{"compound": "CrRb₂Br₄", "space_group": "P4/mmm", "method": "PBEsol+DMFT at 600 K, paramagnetic", "largest DMFT instantaneous on-site magnetic moment (z component) [Bohr magnetons]": 4.10, "maximum persistent local magnetic moment along one axis in the paramagnetic state (DMFT) [Bohr magnetons]": 4.0, "paramagnetic DFT+DMFT gap [eV]": 2.1}
{"compound": "CsMnBr3", "space_group": "P63/mmc", "method": "PBEsol+DMFT at 600 K, paramagnetic", "largest DMFT instantaneous on-site magnetic moment (z component) [Bohr magnetons]": 4.86, "maximum persistent local magnetic moment along one axis in the paramagnetic state (DMFT) [Bohr magnetons]": 4.8, "paramagnetic DFT+DMFT gap [eV]": 4.2}
{"compound": "VNbCrO₆", "space_group": "Pna2₁", "method": "PBEsol+DMFT at 600 K, paramagnetic", "largest DMFT instantaneous on-site magnetic moment (z component) [Bohr magnetons]": 3.06, "maximum persistent local magnetic moment along one axis in the paramagnetic state (DMFT) [Bohr magnetons]": 2.9, "paramagnetic DFT+DMFT gap [eV]": 0.5}
{"compound": "magnesium chromite (MgCr₂O₄)", "space_group": "Fd3̄m", "method": "PBEsol+DMFT at 600 K, paramagnetic", "largest DMFT instantaneous on-site magnetic moment (z component) [Bohr magnetons]": 3.05, "maximum persistent local magnetic moment along one axis in the paramagnetic state (DMFT) [Bohr magnetons]": 2.9, "paramagnetic DFT+DMFT gap [eV]": 3.0, "experimental value": "MgCr2O4 (Fd-3m): band gap 3.47 eV (nanostructure, UV-vis absorbance)"}
{"compound": "LaMn3Cr4O12", "space_group": "Im-3", "method": "PBEsol+DMFT at 600 K, paramagnetic", "largest DMFT instantaneous on-site magnetic moment (z component) [Bohr magnetons]": 4.01, "maximum persistent local magnetic moment along one axis in the paramagnetic state (DMFT) [Bohr magnetons]": 3.9, "paramagnetic DFT+DMFT gap [eV]": 2.3}
{"compound": "TaTiCrO₆", "space_group": "P4₂nm", "method": "PBEsol+DMFT at 600 K, paramagnetic", "largest DMFT instantaneous on-site magnetic moment (z component) [Bohr magnetons]": 3.08, "maximum persistent local magnetic moment along one axis in the paramagnetic state (DMFT) [Bohr magnetons]": 2.9, "paramagnetic DFT+DMFT gap [eV]": 2.3}
{"compound": "TmCrO3", "space_group": "Pnma", "method": "PBEsol+DMFT at 600 K, paramagnetic", "remark": "4f moments left out; 4f levels left out", "largest DMFT instantaneous on-site magnetic moment (z component) [Bohr magnetons]": 3.04, "maximum persistent local magnetic moment along one axis in the paramagnetic state (DMFT) [Bohr magnetons]": 2.9, "paramagnetic DFT+DMFT gap [eV]": 2.5, "experimental value": "optical gap 3.29 eV (from a Tauc plot for a direct gap, at an unstated temperature, by diffuse reflectance, on a powder)"}
{"compound": "calcite-type cobalt(II) carbonate", "method": "PBEsol+DMFT at 600 K, paramagnetic", "largest DMFT instantaneous on-site magnetic moment (z component) [Bohr magnetons]": 2.90, "maximum persistent local magnetic moment along one axis in the paramagnetic state (DMFT) [Bohr magnetons]": 2.9, "paramagnetic DFT+DMFT gap [eV]": 4.7}
{"compound": "TcLaKO₄", "space_group": "C2/m", "method": "PBEsol+DMFT at 600 K, paramagnetic", "largest DMFT instantaneous on-site magnetic moment (z component) [Bohr magnetons]": 2.79, "maximum persistent local magnetic moment along one axis in the paramagnetic state (DMFT) [Bohr magnetons]": 2.5, "paramagnetic DFT+DMFT gap [eV]": 0.8}
{"compound": "MnCrF5", "space_group": "C2/c", "method": "PBEsol+DMFT at 600 K, paramagnetic", "largest DMFT instantaneous on-site magnetic moment (z component) [Bohr magnetons]": 4.92, "maximum persistent local magnetic moment along one axis in the paramagnetic state (DMFT) [Bohr magnetons]": 4.9, "paramagnetic DFT+DMFT gap [eV]": 4.5}
{"compound": "Sr2MnWO6", "space_group": "P21/c", "method": "PBEsol+DMFT at 600 K, paramagnetic", "largest DMFT instantaneous on-site magnetic moment (z component) [Bohr magnetons]": 4.81, "maximum persistent local magnetic moment along one axis in the paramagnetic state (DMFT) [Bohr magnetons]": 4.8, "paramagnetic DFT+DMFT gap [eV]": 2.5}
{"compound": "Cs3FeBr5", "space_group": "I4/mcm", "method": "PBEsol+DMFT at 600 K, paramagnetic", "largest DMFT instantaneous on-site magnetic moment (z component) [Bohr magnetons]": 3.88, "maximum persistent local magnetic moment along one axis in the paramagnetic state (DMFT) [Bohr magnetons]": 3.9, "paramagnetic DFT+DMFT gap [eV]": 3.0}
{"compound": "CrLiCs₂Br₆", "space_group": "P3̄m1", "method": "PBEsol+DMFT at 600 K, paramagnetic", "largest DMFT instantaneous on-site magnetic moment (z component) [Bohr magnetons]": 3.30, "maximum persistent local magnetic moment along one axis in the paramagnetic state (DMFT) [Bohr magnetons]": 3.1}
{"compound": "Li2VBr4", "space_group": "Cmmm", "method": "PBEsol+DMFT at 600 K, paramagnetic", "largest DMFT instantaneous on-site magnetic moment (z component) [Bohr magnetons]": 3.08, "maximum persistent local magnetic moment along one axis in the paramagnetic state (DMFT) [Bohr magnetons]": 3.0, "paramagnetic DFT+DMFT gap [eV]": 2.7}
{"compound": "CoPb₂TeO₆", "space_group": "R3̄", "method": "PBEsol+DMFT at 600 K, paramagnetic", "largest DMFT instantaneous on-site magnetic moment (z component) [Bohr magnetons]": 2.88, "maximum persistent local magnetic moment along one axis in the paramagnetic state (DMFT) [Bohr magnetons]": 2.8, "paramagnetic DFT+DMFT gap [eV]": 2.3}
{"compound": "chromium diiodide (CrI₂)", "space_group": "C2/m", "method": "PBEsol+DMFT at 600 K, paramagnetic", "largest DMFT instantaneous on-site magnetic moment (z component) [Bohr magnetons]": 4.14, "maximum persistent local magnetic moment along one axis in the paramagnetic state (DMFT) [Bohr magnetons]": 4.1, "paramagnetic DFT+DMFT gap [eV]": 0.9}
{"compound": "inverse trirutile Cr₂TeO₆", "method": "PBEsol+DMFT at 600 K, paramagnetic", "largest DMFT instantaneous on-site magnetic moment (z component) [Bohr magnetons]": 3.07, "maximum persistent local magnetic moment along one axis in the paramagnetic state (DMFT) [Bohr magnetons]": 2.9, "paramagnetic DFT+DMFT gap [eV]": 1.8}
{"compound": "Rh₂MnO₄", "space_group": "Fd3̄m", "method": "PBEsol+DMFT at 600 K, paramagnetic", "largest DMFT instantaneous on-site magnetic moment (z component) [Bohr magnetons]": 4.82, "maximum persistent local magnetic moment along one axis in the paramagnetic state (DMFT) [Bohr magnetons]": 4.8, "paramagnetic DFT+DMFT gap [eV]": 2.2}
{"compound": "rhombohedral lanthanum cobalt manganite", "method": "PBEsol+DMFT at 600 K, paramagnetic", "largest DMFT instantaneous on-site magnetic moment (z component) [Bohr magnetons]": 3.16, "maximum persistent local magnetic moment along one axis in the paramagnetic state (DMFT) [Bohr magnetons]": 3.0, "paramagnetic DFT+DMFT gap [eV]": 2.5}